Formula & Symmetry & System & observed & Method & Remark & Result \\
\hline
A15 Nb$_3$Te & - & - & band gap = 0 eV (A15, a metal, no gap) & LDA & - & calculated band gap 0.00 eV \\
Sr$_4$CdInSi$_2$ & Pmm2 & 1:1 superlattice & - & r²SCAN-L & - & formation energy per atom -0.42 eV atom⁻¹ \\
Ir$_3$PtCoNi & Pm & 1:1 superlattice & - & PBEsol & - & V/N 13.3 Å3/atom \\
LaSc$_2$Si & Cmcm & - & - & HISS & - & density of states within about 0.4 eV of the Fermi energy 0.855 states/eV per atom \\
Cu$_2$ScAlO$_4$ & R$\bar{3}$m & 1:1 superlattice & - & HSE06 & - & calculated band gap 3.38 eV \\
ordered ZrVGe$_{0.5}$Si$_{0.5}$ & P4mm & - & - & LAK & - & density of states within about 0.4 eV of the Fermi energy 0.461 states/eV per atom \\
Cs$_2$MoI$_3$Br$_3$ & P3m1 & 1:1 superlattice & - & PBEsol & - & V/N 37.3 Å3/atom \\
Cr$_3$Mo$_3$Si$_2$ & R32 & 1:1 superlattice & - & HSE06 & doubtful: it includes the strain energy of another functional's geometry & formation energy per atom 0.12 eV atom⁻¹ \\
quaternary Heusler MnFeCoGa & F-43m & 1 + 1 superlattice & - & optB88-vdW & - & reflectance at 589 nm 67.00 %; refractive index at 589 nm 4.584; extinction coefficient k at 589 nm 4.939; refractive index at 193 nm 1.572; extinction coefficient k at 193 nm 1.910 \\
CdTiGa$_2$ & P4/mmm & - & - & LDA & - & density of states within about 0.4 eV of the Fermi energy 0.407 states/eV per atom; Hill-averaged shear modulus G$_H$ 59.52 GPa; modulus of elasticity (Hill average) 152.2 GPa; elastic stiffness coefficient c$_{11}$ 185.8 GPa; elastic stiffness coefficient c$_{12}$ 80.39 GPa; elastic stiffness coefficient c$_{13}$ 73.96 GPa \\
RbZnAs & P63/mmc & - & - & PET-MAD-S 1.6+D3(BJ) (machine-learned potential) & - & V/N 27.6 Å3/atom \\
Ti & Im$\bar{3}$m & - & volume = 17.68 Å³/atom (298 K, diffraction) & HSE06 & - & V/N 17.1 Å3/atom \\
Tm2PdPtSb2 & P-4m2 & 1 + 1 superlattice & - & PBEsol & - & formation energy per atom -1.00 eV atom⁻¹ \\
ordered NaSr$_{0.5}$Ca$_{0.5}$Sb & P$\bar{4}$m2 & 3:3 superlattice & - & r2SCAN & - & formation energy per atom -0.96 eV atom⁻¹ \\
Hf$_4$AgHgN$_2$ & P$\bar{3}$m1 & 2:2 superlattice & - & HSE12+SOC & - & calculated band gap 0.00 eV \\
Ag$_3$In & I4/mmm & - & Ag3In (Pm-3m): volume = 17.79 Å³/atom (diffraction) & r2SCAN & - & V/N 18.4 Å3/atom \\
CoCuPtAl$_2$ & Pmm2 & 1:1 superlattice & - & r2SCAN & - & average distance from Pt to its 12 nearest neighbors 2.681 Å \\
AgCuCoSn & Pmmm & - & - & LDA & - & density of states within about 0.4 eV of the Fermi energy 0.727 states/eV per atom \\
Fe$_3$CuBi$_2$Sb$_2$Te$_4$ & P1 & 2:2 superlattice & - & r2SCAN & not the ground state & V/N 30.4 Å3/atom \\
W & - & - & shear modulus = 160.6 GPa (293 K), Young's modulus = 387 GPa (bcc alpha-W, surface Brillouin spectroscopy), C11 = 502 GPa (single crystal, 298 K), C12 = 204.4 GPa (single crystal, 300 K), C44 = 151.4 GPa (single crystal) & HSE06 & - & density of states within about 0.4 eV of the Fermi energy 0.330 states/eV per atom; Hill-averaged shear modulus G$_H$ 171.5 GPa; modulus of elasticity (Hill average) 438.8 GPa; elastic stiffness coefficient c$_{11}$ 580.0 GPa; elastic stiffness coefficient c$_{12}$ 207.5 GPa; elastic stiffness coefficient c$_{44}$ 162.2 GPa \\
Al$_2$SeSBrCl & Pm & 2:2 superlattice & - & mTASK & - & hole effective mass m$_h$* harmonically averaged over directions 1.333 m0; 50th-percentile optical transition energy 10.01 eV \\
NbVC$_2$ & Pmmm & 3:3 superlattice & - & HSE06 & - & density of states within about 0.4 eV of the Fermi energy 0.372 states/eV per atom \\
Cr2CoB2 & Immm & - & - & PBEsol & - & formation energy per atom -0.45 eV atom⁻¹ \\
rutile (TiO$_2$) & - & - & a = 4.59 Å (tP6), density = 4.2 g/cm³ (rutile) & HSE06 & - & cell parameter a 4.581 Å; cell length c 2.944 Å; density 4.293 g/cm³; avg. NN distance r$_{NN}$ 1.939 Å; average distance from Ti to its 6 nearest neighbors 1.952 Å \\
LaGaTeSe & Pm & 2:2 superlattice & - & MS-PBEl & - & calculated band gap 1.49 eV \\
MnFeW$_2$P$_4$ & P$\bar{3}$m1 & 1:1 superlattice & - & PET-OMat-S (machine-learned potential) & - & bulk elastic modulus 180 GPa \\
MnCuCo4Sn2 & P4/mmm & 1 + 1 superlattice & - & r2SCAN & doubtful: it relaxed to a cell whose proportions differ from the given one's by over 8% & net spin moment 0.99 μ_B/atom \\
Cr$_2$NiB$_2$ & Immm & - & - & r2SCAN & - & density of states within about 0.4 eV of the Fermi energy 0.592 states/eV per atom \\
WAl$_5$ & P6$_3$22 & - & - & rSCAN & - & density of states within about 0.4 eV of the Fermi energy 0.171 states/eV per atom \\
TaMnO2F4 & P4/mmm & 1 + 1 superlattice & - & PBEsol & - & formation energy per atom -2.53 eV atom⁻¹ \\
NaLiTi2S4 & P21/m & 2 + 2 superlattice & - & r2SCAN & - & density 3.088 g/cm³; avg. NN distance r$_{NN}$ 2.498 Å; cell parameter a 6.509 Å; lattice constant b 3.479 Å; cell length c 12.06 Å; conventional-cell β 90.20 ° \\
YScTi$_4$Co$_2$ & Pm & 1:1 superlattice & - & MACE-MPA-0 (machine-learned potential) & - & Hill-averaged shear modulus G$_H$ 29.49 GPa; modulus of elasticity (Hill average) 79.04 GPa; highest zone-center phonon frequency of the computed cell 248.7 cm-1; Poisson's ratio (Voigt–Reuss–Hill average) 0.340; v$_L$ (polycrystal) 4.827 km s⁻¹; v$_t$ (polycrystal) 2.376 km s⁻¹ \\